Calculated properties

| Compound | Space group | System | experimental value | Method | Result |
|---|---|---|---|---|---|
| monoclinic ordered In₀.₆Ga₀.₄Te₀.₆Se₀.₄ | C2/m | - | - | PBE | lattice constant a 13.41 Å; lattice constant b 6.000 Å; lattice constant c 9.502 Å; β of the conventional cell 134.6 ° |
| tetragonal palladium | I4/mmm | at a (001) biaxial strain of +1% | - | PBEsol | lattice constant a 2.767 Å; lattice constant c 3.817 Å |
| monoclinic ordered Hf₀.₅Ti₀.₅Ge₀.₅Si₁.₅ | C2 | - | - | LDA | lattice constant a 4.910 Å; lattice constant b 8.408 Å; lattice constant c 4.987 Å; density 7.094 g/cm³; mean distance to the nearest neighbour 2.579 Å; β of the conventional cell 119.4 ° |
| MoPt2-type VPt₂ | - | - | a = 2.73, b = 3.8, c = 8.323 Å (diffraction, on the paper's own axes) | PBE | lattice constant a 2.743 Å; lattice constant b 3.819 Å; lattice constant c 8.416 Å; density 16.62 g/cm³; mean distance to the nearest neighbour 2.703 Å; shortest distance between two atoms 2.700 Å |
| monoclinic YScN₂ | C2/m | cadmium substitutional on yttrium, 1 in every 8 substituted | - | PBEsol | lattice constant a 10.93 Å; lattice constant b 3.294 Å; lattice constant c 5.738 Å; mean distance from the doped site to its 6 nearest neighbours 2.454 Å; change in volume per atom -0.531 % |
| RbSn2AsBr2 | P-6m2 | Se substituting for Br, 1 in 8 | - | r2SCAN | lattice constant a 4.225 Å; lattice constant c 12.49 Å; mean distance from the doped site to its 6 nearest neighbours 3.271 Å; change in volume per atom -0.721 % |
| GeCrTe₃ | - | aluminum substitutional on chromium in a sheet, 1 in every 6 substituted | - | PBEsol | lattice constant a 6.810 Å; height between the outermost atoms 3.476 Å; mean distance from the doped site to its 6 nearest neighbours 2.802 Å; change in area per atom 0.334 % |
| trigonal ordered Sn₀.₅Ge₀.₅ | P3m1 | antimony substitutional on germanium (next to 4 Ge), 1 in every 12 substituted | - | PBE | lattice constant a 4.447 Å; lattice constant c 10.81 Å; mean distance from the doped site to its 4 nearest neighbours 2.779 Å; change in volume per atom 2.438 % |
| orthorhombic B₃P₂N | Cmc2₁ | sulfur substitutional on nitrogen, 1 in every 8 substituted | - | PBEsol | lattice constant a 9.058 Å; lattice constant b 5.174 Å; lattice constant c 4.949 Å; mean distance from the doped site to its 4 nearest neighbours 1.884 Å; change in volume per atom 2.396 % |
| Ti2TaNbRu4 | R-3m | - | - | r2SCAN | lattice constant a 4.407 Å; lattice constant c 21.61 Å |
| ordered Ge₀.₅Si₀.₅CrSe₃ | - | 2D form | - | PBE | lattice constant a 6.318 Å; lattice constant b 10.96 Å; mean distance to the nearest neighbour 2.391 Å; height between the outermost atoms 3.257 Å; mean distance from Ge to its 4 nearest neighbours 2.387 Å |
| In2Ge2O7 | Fd-3m | - | - | LDA | lattice constant a 9.686 Å |